- Ca₂VO₄Br [Pbcm]: r2SCAN meta-GGA crystal density 3.63 g/cm³, ΔE vs. competing phases -13 meV/atom, atomization energy per atom 5.69 eV/atom
- anti-rutile Ti₂N: r2SCAN meta-GGA ΔHf -1.5 eV/atom; vs experiment: formation enthalpy = -397.4 kJ/mol (handbook value quoted as experimental)
- KSr₂Si₃O₈(OH) [P1̄]: r2SCAN meta-GGA crystal density 3.37 g/cm³, ΔE vs. competing phases 27 meV/atom, atomization energy per atom 5.79 eV/atom
- ZrTa2N [P4/nmm], (001) surface: r2SCAN meta-GGA molecular H₂O adsorption energy (DFT, r2SCAN) -0.69 eV
- Fe₈Al₃ [R3̄m]: DFT (PBEsol) K0 176 GPa
- BaSb₂(100) surface [P2₁/m]: r2SCAN+rVV10 electron work function 3.4 eV
- PbTi(BO3)2 [R-3], (10-14) surface: r2SCAN meta-GGA E_surf 0.6 J/m2
- Gd₈Ga₇BO₂₄(021) surface [P1̄]: r2SCAN meta-GGA (remark: perhaps lowered by a distortion) E_surf 1.0 J/m2
- Ga₂AsSe [P4/mmm]: DFT (PBEsol) crystal density 6.36 g/cm³, ΔE vs. competing phases 180 meV/atom, N(EF) 0.26 per eV per atom
- Ti₇RuO₁₆ [Immm]: r2SCANh computed band gap 1.7 eV
- TaMnAl(121) surface [Imma]: r2SCAN meta-GGA (remark: on (121), O next to Mn, H to Ta) dissociative chemisorption energy of H₂O with fragments on neighbouring sites at the r²SCAN level -1.79 eV
- HgGaSbTe [R3m]: r2SCAN meta-GGA average volume per atom 32 A^3/atom